formula, symmetry, case, method, result, measured
Mg11Bi8, P-3m1, pH: 7, "a Pourbaix diagram (r²SCAN+rVV10, with tabulated energies of ions and oxides)", "ΔG_pbx (pH 7, 0 V) 2.21 eV/atom; fraction of atoms, not counting oxygen and hydrogen, that pass into solution or the gas phase at pH 7 and a potential of 0 V 58 %; PBR based on oxygen-containing solid products (pH 7, 0 V) 0.0", -
YPt5P, #123, -, r2SCAN meta-GGA, volumetric mass density 15.89 g/cm^3; energy above the lowest-energy combination of other phases -10 meV per atom; E_coh per atom 6.00 eV/atom; density of states at the Fermi level 0.21 per eV per atom, -
Hf2Zr3Sn2Sb2, #63, -, r²SCAN+rVV10, volumetric mass density 9.41 g/cm^3; E_coh per atom 5.56 eV/atom; density of states at the Fermi level 0.341 per eV per atom, -
Ga2ZrBr6, #147, -, r²SCAN+rVV10, enthalpy of formation -1.1 eV/atom, -
BeMnO3, C2/m, -, r²SCAN+U, volumetric mass density 4.40 g/cm^3; energy above the lowest-energy combination of other phases 40 meV per atom, -
LiTcO4, P2/c, -, r2SCAN meta-GGA, V/N 11 Å3/atom, -
NbW7O24, P1, -, r2SCAN meta-GGA, volumetric mass density 6.56 g/cm^3; energy above the lowest-energy combination of other phases 42 meV per atom; E_coh per atom 6.37 eV/atom; density of states at the Fermi level 0.23 per eV per atom, -
HfNiBeB3, #38, -, r2SCAN meta-GGA, G-modulus 147 GPa; E 360 GPa, -
Pa2Mo2O11, #35, -, r2SCAN meta-GGA, volumetric mass density 3.95 g/cm^3; energy above the lowest-energy combination of other phases 49 meV per atom; E_coh per atom 6.49 eV/atom, -
rutile vanadium dioxide, -, -, r²SCAN+U+rVV10, enthalpy of formation -2.5 eV/atom, formation enthalpy -713 kJ/mol (tetragonal)
Ti2MnSi2, #71, -, r2SCAN meta-GGA, largest local moment 2.88 Bohr magnetons; magnetisation μ_0M 0.00 T; absolute value of the spin polarization at E_F 0.0 %; energy gain of the FM state over the most stable alternative spin configuration -175 meV per magnetic atom, -
NaLi3Ag2S3, #40, -, GGA-PBE, enthalpy of formation -0.9 eV/atom, -
KLu2InTe4, #12, -, HSEsol, magnetization M 0.0 μ_B/atom, -
Cr(SO4)F, #15, -, GGA-PBE, volumetric mass density 3.23 g/cm^3; E_coh per atom 4.68 eV/atom, -
HgSe (mercury selenide), #84, -, HSE06 hybrid DFT, "calculated smallest direct band-gap energy E_g,dir 0.30 eV", HgSe (F-43m): band gap 0.0 eV (zero-gap material)
Ni3Os5, #187, -, r2SCAN meta-GGA, enthalpy of formation 0.2 eV/atom, -
matlockite-type SrClF, P4/nmm, -, QSGW with the vertex, bandgap E_g (QSGW + vertex) 9.60 eV; E_g^dir (QSGW + vertex) 9.60 eV, -
LaP3O9, C2221, -, an optimally tuned hybrid (PBE-based), SR exact-exchange weight from optimal tuning 37.2 %; ⟨r²⟩ − ⟨r⟩² of the Wannier function used for tuning 1.00 Å², -
CoFeAlO4, #74, -, PBE+U, V/N 10 Å3/atom, -
LuOCl (lutetium oxychloride), #166, -, HSE06 hybrid DFT, "calculated smallest direct band-gap energy E_g,dir 6.35 eV", -
Co2Al3V5O20, Cmcm, -, r²SCANh, V/N 11 Å3/atom, -
KAlTe2, #15, -, r2SCAN meta-GGA, volumetric mass density 3.58 g/cm^3; E_coh per atom 3.19 eV/atom, -
(C12H8Cl)Cl, P-1, -, r²SCAN+D4, enthalpy of formation 0.0 eV/atom, -
NbSiSe4Br4, #2, -, r²SCAN+D4, magnetization M 0.0 μ_B/atom, -